Calculated properties

[GW (G0W0 from PBEsol)] hexagonal H2CdO2: computed VBM–CBM gap = 3.33 eV [experiment: H2CdO2 (P-3m1): band gap = 4.45 eV (nanostructure, 40 nm, optical absorption)]
[DFT (LDA)] SrAg2Ge2 (I4/mmm): computed VBM–CBM gap = 0.00 eV
[GW (G0W0 from PBE)] zinc blende BP (F-43m): computed VBM–CBM gap = 1.92 eV [experiment: band gap = 2.0 eV (300 K)]
[PBEsol0] Ge3Si (P3m1): computed VBM–CBM gap = 1.20 eV
[DFT (LDA)] B3 ZnO, +2% strain applied along the [001] axis: computed VBM–CBM gap = 0.67 eV [experiment: unstrained ZnO (zinc blende, F-43m): band gap = 3.27 eV]
[DFT (PBE)] zinc blende BeS, under an applied pressure of 6 GPa: computed VBM–CBM gap = 3.87 eV [experiment: BeS (F-43m) at ambient pressure: band gap = 5.5 eV]
[DFT (PBEsol)] O3-NaRhO2, (0001) biaxial strain, ε = -4.5%: computed VBM–CBM gap = 1.32 eV [experiment: unstrained NaRhO2 (R-3m): band gap = 1.8 eV (298 K, UV-vis diffuse reflectance)]
[PBE0] rock salt AgI: computed VBM–CBM gap = 2.05 eV [experiment: AgI (phase not stated): band gap = 2.8 eV (298 K)]
[DFT (PBEsol)] YAg2B2C (I4/mmm): computed VBM–CBM gap = 0.00 eV
[HSE06@PBE] zinc-blende AlP (F-43m): computed VBM–CBM gap = 2.31 eV [experiment: band gap = 2.43 eV (zinc blende, 298 K)]
[hybrid DFT (HSE06)] Mg2Si (Fm-3m), (110) biaxial strain, ε = -1%: computed VBM–CBM gap = 0.49 eV [experiment: unstrained Mg2Si (antifluorite, Fm-3m): band gap = 0.77 eV (0 K, indirect)]
[DFT (r2SCAN)] Li2AgPb (F-43m): computed VBM–CBM gap = 0.00 eV
[TPSS] CaZn2Sb2 (P-3m1): computed VBM–CBM gap = 0.00 eV [experiment: band gap = 0.26 eV (polycrystal, thermal gap from the Seebeck maximum)]
[DFT (r2SCAN)] GaAlBAs3 (P3m1), +3% biaxial strain in the (11-20) plane, other dimensions held: computed VBM–CBM gap = 0.23 eV
[PBE+D3(BJ)] B1 AgBr, under an applied pressure of 4 GPa: computed VBM–CBM gap = 0.66 eV [experiment: AgBr (Fm-3m) at ambient pressure: band gap = 2.5 eV (powder, UV-vis diffuse reflectance)]
[TASK] SrCd2P2 (P-3m1), same cell size and shape as CaCd2P2: computed VBM–CBM gap = 1.88 eV [experiment: SrCd2P2 (P-3m1): band gap = 1.29 eV (a direct gap, at 298 K, by photoluminescence, on a powder)]